Simulation summary

Ga2 S1 Se2 (space group P3m1), P = 3 GPa; PBE+D3(BJ) (remark: doubtful: the result may have an error that comes from the set-up or the analysis); mean first-shell distance ⟨R⟩ for the Ga site 2.512 Å
O2 Ti1 (space group P6$_2$22); MACE-MPA-0 (machine-learned potential); average volume per atom 20.2 Å³/atom; vs experimental value: O2 Ti1 (P42/mnm): volume = 10.41 Å³/atom (diffraction)